We ran DFT (r2SCAN) on Sr2Zn4GaSnGe2 (Amm2, orthorhombic) (remark: without LO-TO splitting) and found that its maximum zone-center phonon frequency (no LO-TO splitting) is 237 cm^-1.

When TaRhNiMn (I-4m2, tetragonal) is calculated with DFT (r2SCAN) (remark: not the ground state; without LO-TO splitting), the maximum zone-center phonon frequency (no LO-TO splitting) is 240 cm^-1.

When HfGe3S2Se6 (Pm, monoclinic) is calculated with rVV10 (remark: without LO-TO splitting), the maximum zone-center phonon frequency (no LO-TO splitting) is 299 cm^-1.

We ran DFT (PBEsol) on CSi9 (I-4) (remark: without LO-TO splitting) and found that its maximum zone-center phonon frequency (no LO-TO splitting) is 695 cm^-1.

We ran DFT (r2SCAN) on HfN (P-62m) (remark: doubtful; without LO-TO splitting) and found that its maximum zone-center phonon frequency (no LO-TO splitting) is 732 cm^-1.

We ran HISS+SOC on Ta3In (P4/mmm, tetragonal) ((100) biaxial strain, ε = +1.2%) (remark: without LO-TO splitting) and found that its maximum zone-center phonon frequency (no LO-TO splitting) is 189 cm^-1.

We ran PET-OMAD-S (machine-learned potential) on Sr3VPO8 (R3m, rhombohedral) (at 5 gigapascals) (remark: without LO-TO splitting) and found that its maximum zone-center phonon frequency (no LO-TO splitting) is 1018 cm^-1.

We ran PET-MAD-S 1.6 (machine-learned potential) on FeSi (Pm-3m) (-2% biaxial strain in the (111) plane) (remark: without LO-TO splitting) and found that its maximum zone-center phonon frequency (no LO-TO splitting) is 393 cm^-1. As measured, unstrained FeSi (cubic B20, P213) has a highest zone-centre phonon of 454 cm⁻¹ (single crystal, 4 K, far-infrared reflectivity).

When CsAg2RhCl6 (R-3, rhombohedral) is calculated with DFT (PBEsol) (remark: without LO-TO splitting), the maximum zone-center phonon frequency (no LO-TO splitting) is 323 cm^-1.

We ran SevenNet-0 (machine-learned potential) on SrMg3SnN4 (Cm, monoclinic) ((001) biaxial strain, ε = +2.25%) (remark: without LO-TO splitting) and found that its maximum zone-center phonon frequency (no LO-TO splitting) is 626 cm^-1.

When NaLiAu2F8 (C2/m, monoclinic) ((001) biaxial strain, ε = +2.4%) is calculated with DFT (PBEsol) (remark: without LO-TO splitting), the maximum zone-center phonon frequency (no LO-TO splitting) is 591 cm^-1.

When Cu3NbSe2Te2 (Cmm2) is calculated with PET-OMAD-S (machine-learned potential) (remark: without LO-TO splitting), the maximum zone-center phonon frequency (no LO-TO splitting) is 299 cm^-1.

We ran PET-OMat-S (machine-learned potential) on Ga2Al3PSb4 (R3m, rhombohedral) (remark: without LO-TO splitting) and found that its maximum zone-center phonon frequency (no LO-TO splitting) is 410 cm^-1.

We ran DFT (PBEsol) on LiIBr2 (P63/mmc, hexagonal) ([1-100] axis strained by +2%, remaining dimensions unchanged) (remark: without LO-TO splitting) and found that its maximum zone-center phonon frequency (no LO-TO splitting) is 251 cm^-1.

When ordered Cd0.5Hg0.5Se (P-4m2, tetragonal) (at 8 gigapascals) is calculated with DFT (r2SCAN) (remark: without LO-TO splitting), the maximum zone-center phonon frequency (no LO-TO splitting) is 222 cm^-1.

When Rb2GaH5 (I4mm) is calculated with DFT (PBEsol) (remark: without LO-TO splitting), the maximum zone-center phonon frequency (no LO-TO splitting) is 1696 cm^-1.